Calculated properties

- Fe2Co3Ni3 (P-4m2): GGA-PBEsol density of states within about 0.2 eV of the Fermi level 0.757 states/eV per atom, spin polarisation near the Fermi level -54.55 %, largest spin moment on one atom 2.681 μB
- CdZnTe₂ (P4̄m2, #115), +1.6% uniaxial deformation along [001]: PBEsol+D3(BJ) computed smallest direct gap 1.088 eV
- Pd4GeSi3 (R3): GGA-PBE volume 15.0 Å³/atom
- SiC (P3m1): SevenNet-l3i5 (machine-learned potential) bulk modulus 171 GPa [measured: SiC (β (cubic), F-43m): bulk modulus = 224 GPa]
- V5B2Si (I4/mcm), +3% uniaxial strain along [110]: r2SCAN meta-GGA lattice constant a 5.827 Å, lattice constant c 10.64 Å, density 5.598 g/cm³, mean distance to the nearest neighbour 2.187 Å, shortest distance from V to its first shell of neighbours 2.233 Å, longest distance from V to its first shell of neighbours 2.661 Å [measured: unstrained V5B2Si (T2, I4/mcm): a = 5.81, c = 10.79 Å (X-ray powder diffraction)]
- BP (P6₃/mmc, #194): DFT-LDA volume 15.5 Å³/atom [measured: BP (F-43m): volume = 11.77 Å³/atom (diffraction)]
- In₂GaSb₃ (P3m1, #156): GGA-PBE lowest optical phonon at the zone centre (negative if imaginary) 29.34 cm⁻¹
- PbSi₃ (P4̄m2, #115): GGA-PBEsol density of states within about 0.2 eV of the Fermi level 0.069 states/eV per atom
- SnV₂CGe₂ (I4̄m2, #119), cell parameters taken from SnSi₂CGe₂: AM05 density of states within about 0.2 eV of the Fermi level 0.848 states/eV per atom
- KNaSb₂O₆ (R3, #146): GGA-PBE (remark: doubtful: the result may have an error that comes from the set-up or the analysis) mean distance from the Sb site to its first shell of neighbours 2.030 Å
- TiSnGe₂O₈ (Cmmm, #65): GGA-PBEsol electron effective mass 0.91 m_e
- L11 NiCu: PET-OMat-S (machine-learned potential) volume 11.2 Å³/atom